Compound & Symmetry & Functional & Remark & Result & measured \\
\hline
CsCl-type TiFe & - & optB88-vdW & - & effective isotropic shear modulus μ 95.7 GPa; Young's modulus (isotropic average) 247 GPa; aggregate Poisson's ratio 0.292; elastic stiffness constant C$_{11}$ 390 GPa; elastic stiffness constant C$_{12}$ 102 GPa; elastic stiffness constant C$_{13}$ 102 GPa & C11 310 GPa (B2 (CsCl type), ultrasonic resonance and velocity), C12 86 GPa (B2 (CsCl type), ultrasonic resonance and velocity) \\
TbB$_4$ & P4/mbm, no. 127 & vdW-DF3-opt2 & - & effective isotropic shear modulus μ 149 GPa; Young's modulus (isotropic average) 354 GPa; aggregate Poisson's ratio 0.183; elastic stiffness constant C$_{11}$ 455 GPa; elastic stiffness constant C$_{12}$ 82.4 GPa; elastic stiffness constant C$_{13}$ 40.0 GPa & - \\
cubic PbF$_2$ & - & BLYP & - & effective isotropic shear modulus μ 22.1 GPa; Young's modulus (isotropic average) 59.4 GPa; aggregate Poisson's ratio 0.341; elastic stiffness constant C$_{11}$ 98.4 GPa; elastic stiffness constant C$_{12}$ 44.5 GPa; elastic stiffness constant C$_{13}$ 44.5 GPa & shear modulus 22.7 GPa (β), Young's modulus 60.6 GPa (β), Poisson's ratio 0.33 (β), C11 88.8 GPa (cubic, single crystal, 300 K), C12 47.1 GPa (at room temperature) \\
cubic FeV$_2$O$_4$ & - & HSE06+D3 & D3 may have made this false & effective isotropic shear modulus μ 45.2 GPa; Young's modulus (isotropic average) 125 GPa; aggregate Poisson's ratio 0.385 & - \\
hcp Ho & - & GGA-PBEsol & - & effective isotropic shear modulus μ 27.7 GPa; Young's modulus (isotropic average) 68.6 GPa; aggregate Poisson's ratio 0.237; elastic stiffness constant C$_{11}$ 76.1 GPa; elastic stiffness constant C$_{12}$ 20.6 GPa; elastic stiffness constant C$_{13}$ 27.3 GPa & shear modulus 26.3 GPa (CRC handbook value), Young's modulus 67.18 GPa, Poisson's ratio 0.231 (polycrystal, 295 K), C11 76.5 GPa (hexagonal, single crystal, 298 K), C12 26 GPa (α, hcp, single crystal, 300 K, adiabatic), C13 21.5 GPa (hcp, 300 K) \\
B1 PbSe & - & BLYP & - & effective isotropic shear modulus μ 24.8 GPa; Young's modulus (isotropic average) 61.7 GPa; aggregate Poisson's ratio 0.244; elastic stiffness constant C$_{11}$ 93.9 GPa; elastic stiffness constant C$_{12}$ 13.3 GPa; elastic stiffness constant C$_{13}$ 13.3 GPa & shear modulus 25.4 GPa, Young's modulus 66.9 GPa (clausthalite), Poisson's ratio 0.29 (300 K, from measured sound speeds, ultrasonic pulse-echo), C11 123.7 GPa (300 K), C12 19 GPa (cubic) \\
CsCl-type RuAl & - & vdW-DF3-opt2 & - & effective isotropic shear modulus μ 109 GPa; Young's modulus (isotropic average) 280 GPa; aggregate Poisson's ratio 0.282; elastic stiffness constant C$_{11}$ 330 GPa; elastic stiffness constant C$_{12}$ 155 GPa; elastic stiffness constant C$_{13}$ 155 GPa & shear modulus 106 GPa (polycrystal, experimental column of Table 8), Young's modulus 271 GPa (polycrystal, experimental column of Table 8), Poisson's ratio 0.28 (polycrystal, experimental column of Table 8) \\
LiIn & Fd$\bar{3}$m, no. 227 & DFT-LDA & - & effective isotropic shear modulus μ 17.2 GPa; Young's modulus (isotropic average) 45.5 GPa; aggregate Poisson's ratio 0.327; elastic stiffness constant C$_{11}$ 50.4 GPa; elastic stiffness constant C$_{12}$ 40.4 GPa; elastic stiffness constant C$_{13}$ 40.4 GPa & C11 55.89 GPa (single crystal, 293 K, ultrasonic), C12 41.69 GPa (single crystal, 293 K, ultrasonic) \\